TiRuAl₂ (space group Fm3̄m), under 4.5 GPa pressure by r²SCAN (remark: doubtful) -> magnetic moment 0.14 μB per atom
Sn₂Ge₂SeTe₃ (space group Cm), uniaxial [001] strain of +1.5%, laterally clamped by PBE (remark: doubtful: the gap is so narrow that the bands may be inverted) -> electron effective mass 0.16 electron masses
LaGeAlTiO₆ (space group F4̄3m) by SCAN -> volume 11.1 Å³ per atom
rocksalt InN by GFN1-xTB (tight binding) -> shear modulus (Hill average) 71.58 GPa, Young's modulus (Hill average) 179.8 GPa, elastic constant C11 285.3 GPa, elastic constant C12 41.55 GPa, elastic constant C44 49.37 GPa
ordered Mg₀.₂₅Zn₀.₇₅O (space group I4̄2m) by PBEsol -> volume 11.8 Å³ per atom
Al₃BSb₂As₂ (space group Pmm2) by PBEsol -> bulk modulus 70 GPa
CaGa₂ (space group P6₃/mmc), under 0.5 GPa pressure by PET-MAD-S 1.6 (machine-learned potential) -> volume 21.0 Å³ per atom
Ce₂SrPbO₆ (space group R3) by PBEsol -> theoretical band gap 1.91 eV
CaHgF₄ (space group Cmmm) by SevenNet-l3i5 (machine-learned potential) -> volume 17.1 Å³ per atom
ordered Si₀.₅Sn₀.₅ (space group Fm3̄m) by PBEsol (remark: doubtful) -> energy relative to the P-3m1 structure 45.20 meV/atom
Ga₂AlSb₃ (space group Imm2) by LDA -> volume 28.0 Å³ per atom
ordered Cd₀.₅Hg₀.₅S (space group P3m1), P3m1 site ordering, fraction of unlike pairs = 17% by PBEsol -> volume 25.1 Å³ per atom
TiMoS₂Se₂ (space group P3m1) by PBE+D3(BJ) -> formation energy -0.98 eV per atom
InGa₂AlSb₄ (space group Cm) by PET-MAD-S 1.6 (machine-learned potential) -> lowest optical phonon at the zone centre (negative if imaginary) 40.01 cm⁻¹
ordered Ta₀.₅Nb₀.₅N (space group P3̄m1), -1.2% isotropic strain within the (0001) plane by PBE -> theoretical band gap 0.00 eV
InSn (space group C222) by r²SCAN (remark: doubtful: it includes the strain energy of another functional's geometry) -> formation energy 0.08 eV per atom
GeSi₆C₇ (space group R3m), under 1.5 GPa pressure by GFN1-xTB (tight binding) -> density of states within about 0.4 eV of the Fermi level 0.225 states/eV per atom
ZrTa3Nb4N8 (space group P3m1) by PET-OMAD-S (machine-learned potential) -> bulk modulus 292 GPa
beta-Ti by AM05 -> volume 16.8 Å³ per atom; vs expt.: volume 17.68 Å³/atom (298 K, diffraction)
SnPbGe₂ (space group P4̄m2), uniaxial [100] strain of +0.75% by PBE -> volume 31.8 Å³ per atom
ScNbO4 (space group P-4m2) by r²SCAN -> hole mass (harmonic mean over directions) 1.259 m_e
InNbO4 (space group Cmmm), +3.6% biaxial strain in the (010) plane by PBEsol -> volume 13.0 Å³ per atom; vs expt.: unstrained InNbO4 (P2/c): volume 11.96 Å³/atom (diffraction)
Pb₂ZrTiO₆ (space group P4mm) by PBE -> energy relative to the P4/mmm structure -49.32 meV/atom
ordered Si₀.₅Ge₀.₅ (space group P6̄m2) by PBEsol -> elastic Debye temperature 449.3 K